DFT results

Q: What does rev-vdW-DF2 give for MoB$_{4}$ (#58) (on the lattice of CrB4)?
A: The density of states within about 0.4 eV of the Fermi energy is 0.075 states/eV per atom.

Task: estimate the GGA-PBE result for a freestanding sheet of ScLaGeI2 (lattice fixed to that of LaYGeI2).
Answer: reciprocal of the direction-averaged inverse hole effective mass 0.443 m0

Q: What does GGA-PBE give for Sc$_{2}$GeSiO$_{7}$ (#8)?
A: The CBM effective mass is 2.38 m0.

Task: estimate the HSE06@PBE result for a two-dimensional structure of Bi$_{2}$S$_{3}$ (+2.4% biaxial strain in its plane).
Answer: IP 6.86 eV

Q: What does GGA-PBE give for MoPAs (#8) (+0.8% uniaxial strain along [100])?
A: The volume is 16.2 Å³/atom.

Q: What does r2SCAN meta-GGA give for Al$_{5}$B$_{2}$N$_{7}$ (#160)?
A: The CBM effective mass is 0.39 m0.

Task: estimate the PBE0@PBE result for ZnSnO$_{3}$ (#155).
Answer: computed lowest direct bandgap 3.805 eV
Experiment gives ZnSnO3 (R-3) a band gap of 3.7 eV (powder, optical absorption).

Task: estimate the PW91 result for HfZrO$_{4}$ (#115).
Answer: computed bandgap energy 4.27 eV

Q: What does rev-vdW-DF2 give for AlBP$_{2}$ (#187)?
A: The volume is 20.4 Å³/atom.

Q: What does SevenNet-l3i5 (machine-learned potential) give for Na$_{4}$LiF$_{5}$ (#166) (+1% uniaxial strain along [0001])?
A: The energy relative to the unstrained structure is 0.271 meV atom⁻¹ and the axial stress under uniaxial loading (tensile positive) is 0.731 GPa.

Q: What does r2SCAN meta-GGA give for Li$_{5}$FeTi$_{6}$O$_{16}$ (#6)?
A: The magnetization M is 0.18 μB/atom.

Task: estimate the PBE0@PBE result for PbMgS$_{2}$ (#160) (at 1.5 GPa).
Answer: computed bandgap energy 2.49 eV